Task: estimate the PBEsol result for CuAuO₂ (No. 194) (remark: doubtful).
Answer: formation energy from the elements -0.4 eV atom⁻¹

Q: What does r2SCAN give for the (001) facet of RhPt₂Pd₈ (No. 12) (film 11.8 angstroms in thickness)?
A: The avg. NN distance rNN is 2.681 Å, the film thickness t from the outermost nuclear positions is 11.04 Å and the minimum nearest-neighbour distance is 2.615 Å.

Task: estimate the PBEsol result for Nb₂CN (No. 44) (remark: doubtful: it relaxed to a cell whose proportions differ from the given one's by over 8%).
Answer: volume per atom 11 Å³/atom

Task: estimate the r2SCAN result for SrCd6Zn2Ag2 (Amm2).
Answer: mean interatomic distance between silver and its 8 nearest neighbouring atoms 2.849 Å

Q: What does PBEsol give for the (001) facet of Ir₂PtGe₄ (No. 12) (film 16.9 angstroms in thickness)?
A: The E_vac − EF is 4.8 eV.

Q: What does r2SCAN give for the (100) surface of Ni5Zn2As (I4/mmm) (5.4 Å film)?
A: The avg. NN distance rNN is 2.411 Å, the film thickness t from the outermost nuclear positions is 3.905 Å and the minimum nearest-neighbour distance is 2.353 Å.

Q: What does PBEsol give for MgZn₅Se₄Te₂ (No. 157) (remark: without LO-TO splitting)?
A: The highest-frequency Γ mode without LO–TO splitting is 263 cm^-1.

Q: What does r²SCAN+D3(BJ) give for ScTaS4 (P2/m)?
A: The length of lattice vector a is 5.755 Å, the lattice constant b is 3.535 Å and the cell parameter along the c axis is 6.211 Å.

Q: What does PET-OMat-S (machine-learned potential) give for a neutral Ge-site vacancy in In₂GeSiO₇ (No. 8) (44-atom cell, chemical potentials of the pure elements)?
A: The E_form is 11.4 eV.

Q: What does HSE06 give for Cs2AuBr7 (I4/mmm)?
A: The calculated band gap is 2.3 eV.

In experiments on VAu4 (I4/m), the ordered moment is 1 μB (for V, pulsed-field magnetization).
Task: estimate the r2SCAN result for VAu4 (Fmmm).
Answer: density of states N(E) averaged over approximately EF ± 0.4 eV 0.463 states/eV per atom and maximum spin magnetic moment on a single atom 2.076 μB

Q: What does r²SCAN+SOC give for the (100) facet of Zr₂TiN (No. 71) (film 9.9 angstroms in thickness)?
A: The E_vac − EF is 2.8 eV.

In experiments on PbS0.5Se0.5 (alloy, Fm-3m), the band gap is 0.33 eV (300 K).
Task: estimate the HSE03 result for Pb2SSe (Pmmm).
Answer: calculated widest DOS gap near the Fermi level EF 0.651 eV and calculated ε(lowest unoccupied) − ε(highest occupied) 0.651 eV

Task: estimate the r2SCAN result for the (100) surface of CeRu2P2 (I4/mmm) (4.0 Å film).
Answer: E_vac − EF 4.1 eV

Q: What does MS-B86bl give for Sn₄HgSe₅ (No. 12)?
A: The density of states N(E) averaged over approximately EF ± 0.4 eV is 0.236 states/eV per atom.

Q: What does r2SCAN give for a sheet of NbTe2 (P63/mmc) (3 layers)?
A: The density of states N(E) averaged over approximately EF ± 0.2 eV is 0.667 states/eV per atom.

Task: estimate the HSE06 result for the (010) facet of KAsF₆ (No. 12) (film 15.4 angstroms in thickness).
Answer: avg. NN distance rNN 1.860 Å, film thickness t from the outermost nuclear positions 14.36 Å and minimum nearest-neighbour distance 1.717 Å

Task: estimate the SOGGA result for a neutral P vacancy in BaGeP2 (I-42d) (32-atom cell, from the pure elements) (remark: doubtful: it includes the strain energy of another functional's geometry).
Answer: E_form 1.3 eV

Task: estimate the HSE06 result for ScRuFe₂C (No. 123).
Answer: density of states N(E) averaged over approximately EF ± 0.4 eV 0.357 states/eV per atom, DOS spin polarization near EF -21.17 % and maximum spin magnetic moment on a single atom 2.424 μB

Q: What does HSE06 give for the (100) facet of SrFeRhAs₂ (No. 119) (film 6.0 angstroms in thickness)?
A: The magnetic moment per atom is 0.5 Bohr magnetons per atom.

Task: estimate the SevenNet-0 (machine-learned potential) result for MnCo₃Ni₃ (No. 176).
Answer: polycrystalline shear modulus in the Voigt-Reuss-Hill approximation 65.60 GPa, VRH-averaged elastic modulus E 172.6 GPa, C11 240.8 GPa, C12 129.2 GPa, C13 96.40 GPa and C33 274.8 GPa

Task: estimate the PBEsol result for Sc₃Pd₂AlGa₃ (No. 174).
Answer: density of states N(E) averaged over approximately EF ± 0.4 eV 0.410 states/eV per atom

Q: What does LDA give for the (100) facet of FeCo₃Pd₃ (No. 44) (film 6.6 angstroms in thickness)?
A: The E_vac − EF is 4.5 eV.

Task: estimate the PET-MAD-S 1.6 (machine-learned potential) result for CdSb₂ (No. 164).
Answer: volume per atom 28 Å³/atom

Q: What does HSE06 give for a neutral Bi-site vacancy in a sheet of CaBi₂S₄ (28-atom cell, chemical potentials of the pure elements) (remark: doubtful: a reported test of magnetic order or of stability may not show what is said of it)?
A: The E_form is 2.6 eV.

Q: What does HSE06 give for a neutral Ru-on-Pt antisite in Ru5Pt (P-62m) (36-atom cell)?
A: The density of states N(E) averaged over approximately EF ± 0.4 eV is 0.694 states/eV per atom.

Task: estimate the vdW-DF2 result for Cd₄Zn₃SeS₆ (No. 5) (distant pair).
Answer: calculated widest DOS gap near the Fermi level EF 1.018 eV and calculated ε(lowest unoccupied) − ε(highest occupied) 1.018 eV

Task: estimate the r2SCAN result for the (010) surface of MoSi3C4 (Cm) (7.7 Å film).
Answer: density of states N(E) averaged over approximately EF ± 0.2 eV 0.294 states/eV per atom

Q: What does r²SCAN+SOC give for the (101̄0) facet of TiTa₂Mo₆ (No. 162) (film 13.3 angstroms in thickness)?
A: The calculated band gap is 0.0 eV.

Q: What does PET-OMat-S (machine-learned potential) give for ordered Hf₀.₅Zr₀.₅Ge (No. 26)?
A: The formation energy from the elements is -0.7 eV atom⁻¹.

Task: estimate the MACE-MPA-0 (machine-learned potential) result for a neutral Bi vacancy in YAg9Bi2 (P-1) (36-atom cell, from the pure elements).
Answer: E_form 1.0 eV

Task: estimate the r2SCAN result for CaPd2Au4 (I4/mmm).
Answer: volume per atom 19 Å³/atom